* HfTiO₄ [P4̄2₁m], 2 + 2 superlattice: DFT (PBEsol) static dielectric constant 137.2; vs experiment: HfTiO4 (Pbcn): static permittivity 33.3 (ceramic, quenched (high) form)
* matlockite-type BaFI [P4/nmm]: DFT (PBE) static dielectric constant 10.4; vs experiment: static permittivity 8.8
* Al₄P₃As [Amm2]: DFT (PBE) static dielectric constant 10.7
* MoWS3Se [P3m1], 1 + 1 superlattice: PBE+D3(BJ) (remark: doubtful) static dielectric constant 12.9
* anatase HfO2 [I41/amd]: DFT (PBE) static dielectric constant 13.4; vs experiment: HfO2 (phase not stated): static permittivity 25 (gate dielectric)
* CuPt-ordered Ga2PAs [R3m]: DFT (PBEsol) (remark: doubtful) static dielectric constant 14.1
* Mg₂ZnCdTe₄ [P4̄m2], 1 + 1 superlattice: DFT (PBEsol) static dielectric constant 9.6
* hexagonal Y₂O₃ [P3̄m1]: DFT (PBE) static dielectric constant 21.8; vs experiment: Y2O3 (cubic, Ia-3): static permittivity 15
* MoSSe [P63mc]: PBE+D3(BJ) static dielectric constant 14.1
* Al₂SbAs [P4̄m2], 1 + 1 superlattice: DFT (PBEsol) (remark: doubtful) static dielectric constant 13.0
* BaCaNCl [R3m]: DFT (PBE) static dielectric constant 20.1
* WMoSe₄ [P6̄m2]: PBE+D3(BJ) static dielectric constant 14.0